Simulation summary

| Crystal | Space group | System | observed | Theory | Remark | Result |
|---|---|---|---|---|---|---|
| cubic Ru2FeSn intermetallic | Fm-3m | - | saturation moment per atom 0.825 μB (Heusler, 77 K, in a field of 7 kOe) | r2SCAN | - | net spin moment 1.09 μ_B/atom |
| monoclinic KScP2O7 | P2_1/c | - | - | G0W0 with the Bethe-Salpeter equation (from r2SCAN) | - | calculated optical energy gap from BSE on top of G0W0 7.11 eV; lowest G₀W₀-BSE excitation energy at Q = 0 7.20 eV; calculated excitonic binding energy entering the optical bandgap 1.50 eV |
| cubic PdAsS | P2_13 | - | volume 17.56 Å³/atom (diffraction) | r2SCAN | - | V/N 17.9 Å3/atom |
| trigonal bismuth tin telluride Bi2Sn2Te5 | P-3m1 | - | - | r2SCAN+rVV10 | - | density 7.11 g/cc; energy relative to competing phases 3 meV per atom; cohesion energy 3.00 eV per atom |
| tetragonal In2GeSe | I-42d | - | - | the relaxation of a second structure type (r2SCAN) | - | DFT bandgap difference (α-NaFeO2 type minus original structure) -0.17 eV; volume change on transformation to the α-NaFeO2-type structure -19.4 % |
| L10 NiPt | P4/mmm | (101) surface | - | r2SCAN | - | γ_surf 1.77 J/m2 |
| ZrNi3Ga2 | P63/mmc | - | - | r2SCAN | - | formation energy per atom -0.54 eV per atom |
| hexagonal lithium cadmium antimonide LiCdSb | P6_3mc | - | - | r2SCAN | - | density 5.43 g/cc; energy relative to competing phases 48 meV per atom; cohesion energy 2.16 eV per atom |
| orthorhombic barium magnesium telluride Ba2MgTe3 | Pnma | - | - | r2SCAN | - | K_0 31 GPa |
| trigonal Hf2(CN2)N2 | P-3m1 | - | - | r2SCAN+rVV10 | - | density 8.27 g/cc; energy relative to competing phases -36 meV per atom; cohesion energy 7.09 eV per atom |
| orthorhombic YMgCo2Ni2 intermetallic | Imm2 | (110) facet | - | r2SCAN | - | work function φ 3.98 eV |
| monoclinic magnesium manganese tantalum oxide Mg2MnTa2O8 | C2/c | - | - | r2SCAN+U | - | net spin moment 0.00 μ_B/atom |
| tetragonal titanium gallium nitride Ti6Ga2N | P4/mmm | - | - | r2SCAN | - | formation energy per atom -0.75 eV per atom |
| orthorhombic Mn2VSbO6 | Pnma | - | - | r2SCAN+U | - | density 4.44 g/cc; energy relative to competing phases 17 meV per atom |
| cubic magnesium zinc telluride Mg3ZnTe4 | P-43m | - | - | AMSET (on r2SCAN's bands) | - | electron drift mobility in the PV cell 181.5 cm²/(V s); hole mobility (μ_h) of the cell's absorber 24.8 cm²/(V s) |
| hexagonal zinc titanium nitride ZnTi3N2 | P6_3/mmc | - | - | r2SCAN | - | V/N 11.9 Å3/atom |
| hexagonal MnPtAl intermetallic | P6_3/mmc | (10-12) facet | - | r2SCAN | - | work function φ 4.50 eV |
| BaZr(BO3)2 | R-3c | - | - | HSE06 | - | formation energy per atom -3.07 eV per atom |
| monoclinic RbCO2F | P2_1/m | - | - | r2SCAN | - | K_0 13 GPa |
| GdFeAl4 | P21/m | (011) surface | - | r2SCAN | - | γ_surf 1.47 J/m2 |
| tetragonal Ti5NbFe4 intermetallic | P4/mmm | - | - | r2SCAN | - | K_0 187 GPa |
| monoclinic holmium tantalum carbide Ho2Ta2C3 | C2/m | - | - | PBEsol+DMFT at 600 K with a fixed double counting, paramagnetic | 4f levels left out; 4f moments left out | energy gap from paramagnetic DMFT 0.0 eV; m*/m_DFT from DMFT 1.03; linear specific-heat coefficient γ (DMFT, per f.u.) 8.8 mJ/(mol K²); DMFT instantaneous local magnetic moment 1.617 Bohr magnetons; long-time local moment from DMFT 0.01 Bohr magnetons |
| KGaTe2 | I-42d | - | - | r2SCAN+rVV10 | - | formation energy per atom -0.79 eV per atom |
| NaBaBi | P-62m | - | volume 36.16 Å³/atom (diffraction) | r2SCAN | - | V/N 37.1 Å3/atom |
| orthorhombic IrIn5 intermetallic | Pmma | - | - | r2SCAN+rVV10 | - | density 9.46 g/cc; energy relative to competing phases 21 meV per atom; cohesion energy 3.65 eV per atom; density of states at the Fermi level 0.33 per eV per atom |
| monoclinic barium cerium manganese oxide Ba2CeMnO5 | P2_1/c | - | - | r2SCAN+U | - | net spin moment 0.00 μ_B/atom |
| MnFe2Al3 | P4/mmm | - | - | PBEsol | - | modulus of elasticity in shear 108 GPa; elastic modulus (E) 268 GPa |
| ThB2C | R-3m | (01-15) surface | - | r2SCAN | - | γ_surf 1.96 J/m2 |
| defect chalcopyrite HgGa2Se4 | I-4 | - | bulk modulus 39 GPa (powder, high-pressure XRD to 13.2 GPa in methanol-ethanol) | r2SCAN+rVV10 | - | K_0 41 GPa |
| monoclinic NaAsTe2 | C2 | - | - | diffusion Monte Carlo on cohesion (with LDA's fixed nodes, against r2SCAN+rVV10) | - | ΔE_coh (DMC − DFT) -0.13 eV per atom |
| FeB-type YCu | Pnma | - | YCu (Pm-3m): bulk modulus 70.1 GPa (single crystal, from measured single-crystal elastic constants) | r2SCAN | - | K_0 72 GPa |
| monoclinic SiSeS | P2_1/c | - | - | r2SCAN | - | V/N 26.8 Å3/atom |